Calculated properties

When Cr5NiSe8 [P2/m] (on the lattice of Cr5NiS8) is calculated with HSE06 (remark: doubtful), the maximum local spin moment is 3.313 μB.

We ran LDA+U on FeMgLiO3 [Imm2, orthorhombic] (uniaxial [001] strain of -0.75%) and found that its maximum local spin moment is 3.981 μB.

When RuPtAgAl [F-43m] is calculated with r2SCAN+SOC, the maximum local spin moment is 0.816 μB and the maximum on-site orbital magnetic moment (absolute value) is 0.098 μB.

We ran HSE06 on Fe2S3 [P21/m] (remark: doubtful: it relaxed to a cell whose proportions differ from the given one's by over 8%) and found that its maximum local spin moment is 1.259 μB and its relative total energy (C2/m phase taken as zero) is 97.01 meV atom⁻¹.

When HfCrF6 [I4/mmm, tetragonal] (magnetic ordering: ferromagnetic) is calculated with HSEsol, the maximum local spin moment is 3.757 μB.

We ran HSE06 on NiCu4Si2S7 [C2, monoclinic] (at 6 gigapascals) and found that its maximum local spin moment is 1.432 μB.

When Mn2EuLaO6 [P4/mmm, tetragonal] is calculated with HSE06, the maximum local spin moment is 6.456 μB.

We ran r2SCAN on CrZnO2 [Cmmm, orthorhombic] and found that its maximum local spin moment is 3.583 μB.

We ran r2SCAN on NaBaVF6 [P312] (+1% biaxial strain in the (0001) plane, other dimensions held) and found that its maximum local spin moment is 1.859 μB, its strain energy per atom is 0.627 meV atom⁻¹ and its average in-plane stress (tensile positive) is 1.154 GPa.

When Rb2LiCrI6 [P-3m1] (-1.5% biaxial strain in the (0001) plane) is calculated with M06-2X, the maximum local spin moment is 3.314 μB.

When CrNa3O4 [I-42m, tetragonal] is calculated with HSE06, the maximum local spin moment is 0.981 μB.

When PrRbSe2 [R-3m, rhombohedral] (biaxially strained by +2.4% in the (10-10) plane, cell otherwise fixed) is calculated with HSE06, the maximum local spin moment is 1.914 μB.

We ran MS-B86bl on rhombohedral LaFeO3 [R-3c] (+2% uniaxial strain along [11-20]) and found that its maximum local spin moment is 3.892 μB. When unstrained LaFeO3 (Pnma) is measured, the ordered moment is 4.6 μB (for Fe).

We ran HSEsol on CdCr2VO6 [R3] (+2% uniaxial strain along [11-20]) and found that its maximum local spin moment is 2.613 μB.

We ran HSE06 on IrNa2F6 [P-31m, trigonal] and found that its maximum local spin moment is 0.633 μB.

We ran BEEF-vdW on MnSnS4 [P2/m] (spins alternating (001) planes) and found that its maximum local spin moment is 3.002 μB.

We ran r2SCAN on Cu2MnGeS4 [I-42m] and found that its maximum local spin moment is 4.323 μB and its median energy of optical excitations is 4.913 eV. In experiments on Cu2MnGeS4 (Pmn21), the ordered moment is 4.3 μB (for Mn, neutron diffraction).

When Cr2OSeBr2 [Pmmn, orthorhombic] (at 1 gigapascals) is calculated with mBEEF, the maximum local spin moment is 3.164 μB.

We ran optPBE-vdW on WZn2MnO6 [P1, triclinic] (up-up-down spin configuration) and found that its maximum local spin moment is 4.251 μB and its energy relative to the ferromagnetically initialized state is -23.19 meV per Mn atom.

When α-TeVO4 ((100) in-plane biaxial strain of +0.5%) is calculated with HSEsol, the maximum local spin moment is 1.026 μB.

We ran HSE06 on Co2PbF6 [P-31m, trigonal] and found that its maximum local spin moment is 2.778 μB.

When MnZnAsO [P4/nmm, tetragonal] (↑↑↓↓ spin order) is calculated with WC, the maximum local spin moment is 3.564 μB and the energy relative to the ferromagnetically initialized state is -2.846 meV per Mn atom.

We ran PBEsol on CoAgF4 [Cmmm, orthorhombic] and found that its maximum local spin moment is 2.848 μB.

We ran HSE06 on GdOH [R-3m, rhombohedral] and found that its maximum local spin moment is 6.845 μB.

When MnKFrF5 [Pmmm, orthorhombic] (applied [001]–[100] shear of +3.6%) is calculated with HSE06, the maximum local spin moment is 3.461 μB, the strain energy per atom is 1.043 meV atom⁻¹ and the shear stress component is 0.446 GPa.

We ran HSE06 on MoLi2NaO4 [I-42m, tetragonal] and found that its maximum local spin moment is 0.753 μB.

When FeLuKCl6 [P312, trigonal] is calculated with CAM-B3LYP, the maximum local spin moment is 3.653 μB.

We ran HSE06 on NbV2O6 [P42/mnm] and found that its maximum local spin moment is 1.478 μB.

We ran AM05 on CoMg2As2O8 [P-1, triclinic] and found that its maximum local spin moment is 2.580 μB.

When CrPSiO [Pmc2_1, orthorhombic] (moments alternating up-down-up-down) is calculated with HSE06, the maximum local spin moment is 3.938 μB.

We ran rMS-RPBEl on MnNa2S2 [Ibam, orthorhombic] (in the unit cell of Na2CoS2) and found that its maximum local spin moment is 4.207 μB.

When V2MnS2Se2 [C2/m, monoclinic] (up-up-down spin configuration) is calculated with HSE06, the maximum local spin moment is 4.016 μB.